Simulation summary

Task: estimate the HSE12 result for Nb$_{7}$V (space group P4/mmm, #123).
Answer: volume 17.3 Å³/atom

Task: estimate the PBEsol result for Sn$_{2}$PbCaO$_{6}$ (space group P4/mmm, #123).
Answer: volume 13.3 Å³/atom

Q: What does HSE06 give for Hg$_{4}$CdMgS$_{6}$ (space group Cm, #8) (-1.6% uniaxial strain along [100])?
A: The volume is 25.3 Å³/atom.

Task: estimate the r²SCAN result for CaO$_{4}$ (space group C2/c, #15).
Answer: volume 11.0 Å³/atom

Q: What does r²SCAN give for BaCaCu8P4 (space group C2/m)?
A: The volume is 16.4 Å³/atom.

Q: What does r2SCAN+D3(BJ) give for C$_{12}$H$_{6}$N$_{2}$O$_{2}$S (space group P2$_{1}$/c, #14) (at 4 GPa)?
A: The volume is 9.1 Å³/atom.
In the lab, C12H6N2O2S (P21/c) at ambient pressure shows a volume of 10.99 Å³/atom (120 K, diffraction).

Q: What does PBEsol give for AgAcTeO$_{6}$ (space group P312, #149)?
A: The volume is 14.9 Å³/atom.

Q: What does r²SCAN give for MnEu$_{2}$H$_{6}$ (space group P$\bar{3}$m1, #164) (remark: doubtful: it relaxed to a cell whose proportions differ from the given one's by over 8%)?
A: The volume is 11.1 Å³/atom.

Q: What does Stillinger-Weber (force field) give for Zn$_{4}$HgCd$_{3}$Se$_{8}$ (space group R3m, #160) (at 1.5 GPa)?
A: The volume is 24.5 Å³/atom.

Task: estimate the PET-OMat-S (machine-learned potential) result for PbZn4S5 (space group I4/mmm).
Answer: volume 19.2 Å³/atom

Q: What does SevenNet-0 (machine-learned potential) give for CMn₂ (space group P3̄m1)?
A: The volume is 10.3 Å³/atom.

Q: What does rev-vdW-DF2 give for HfPo (space group P6$_{3}$/mmc, #194)?
A: The volume is 26.2 Å³/atom.
Measurements on it find a volume of 23.95 Å³/atom (diffraction).

Task: estimate the r²SCAN result for MoCs$_{2}$F$_{5}$ (space group P4/mmm, #123).
Answer: volume 22.9 Å³/atom

Q: What does PET-OMat-S (machine-learned potential) give for Ni$_{3}$VSe$_{4}$ (space group P$\bar{4}$2m, #111) (+1% biaxial strain in the (001) plane)?
A: The volume is 19.8 Å³/atom.

Task: estimate the LAK result for AgBaPO$_{4}$ (space group P$\bar{4}$2c, #112).
Answer: volume 20.1 Å³/atom

Q: What does r²SCAN give for NiSrGe$_{2}$ (space group Cmcm, #63) (+1.2% biaxial strain in the (010) plane)?
A: The volume is 20.0 Å³/atom.

Q: What does OFR2 give for ZnFeTa$_{2}$ (space group P4/mmm, #123)?
A: The volume is 14.7 Å³/atom.

Task: estimate the r2SCAN+D3(BJ) result for Sb$_{4}$SSe$_{3}$Te$_{2}$ (space group R3m, #160) (-2% biaxial strain in the (0001) plane).
Answer: volume 27.7 Å³/atom

Q: What does r²SCAN give for PbSi5 (space group Fmm2)?
A: The volume is 24.1 Å³/atom.

Q: What does rev-vdW-DF2 give for TeI4 (space group I41/amd) (+1.5% uniaxial strain along [001])?
A: The volume is 42.0 Å³/atom.

Q: What does SevenNet-0 (machine-learned potential) give for NiNaF$_{3}$ (space group Pm$\bar{3}$m, #221)?
A: The volume is 12.8 Å³/atom.
In experiments on NiNaF3 (Pnma), the volume is 11.42 Å³/atom (293 K, diffraction).

Task: estimate the r²SCAN result for BiYSr$_{2}$O$_{2}$Te$_{3}$ (space group Cm, #8).
Answer: volume 28.1 Å³/atom

Q: What does r2SCAN+D3(BJ) give for cinnabar (HgS) (space group P3221) (-0.75% biaxial strain in the (11-20) plane)?
A: The volume is 23.9 Å³/atom.
Measurements on unstrained HgS (P3221) find a volume of 23.55 Å³/atom (diffraction).

Q: What does r²SCAN give for AlGa$_{2}$NiRh$_{2}$Ti$_{3}$ (space group Amm2, #38)?
A: The volume is 14.5 Å³/atom.

Task: estimate the SevenNet-0 (machine-learned potential) result for Pd$_{2}$Ni$_{2}$Fe$_{7}$Cu$_{3}$ (space group P4mm, #99).
Answer: volume 12.2 Å³/atom

Q: What does rev-vdW-DF2 give for SiP (space group P6$_{3}$mc, #186)?
A: The volume is 18.2 Å³/atom.
As measured, SiP (Cmc21) has a volume of 20.64 Å³/atom (293 K, diffraction).

Q: What does PET-OMat-S (machine-learned potential) give for CrRu2 (space group C2/m) (+2.4% biaxial strain in the (001) plane)?
A: The volume is 13.5 Å³/atom.

Q: What does r²SCAN give for MoTa$_{7}$ (space group I4/mmm, #139) (+1% biaxial strain in the (001) plane)?
A: The volume is 17.9 Å³/atom.

Task: estimate the HSE03 result for Ga$_{2}$In$_{2}$As$_{3}$Sb (space group Fmm2, #42) (remark: doubtful: the cell may not be fully relaxed).
Answer: volume 27.2 Å³/atom

Task: estimate the r²SCAN result for GaY$_{2}$CdO (space group P4/mmm, #123).
Answer: volume 20.3 Å³/atom

Q: What does vdW-DF-cx give for TaP (space group I4$_{1}$md, #109) (-1.5% biaxial strain in the (100) plane)?
A: The volume is 15.4 Å³/atom.

Task: estimate the PET-MAD-S 1.6 (machine-learned potential) result for In2Ga2Al2PN5 (space group C2).
Answer: volume 13.6 Å³/atom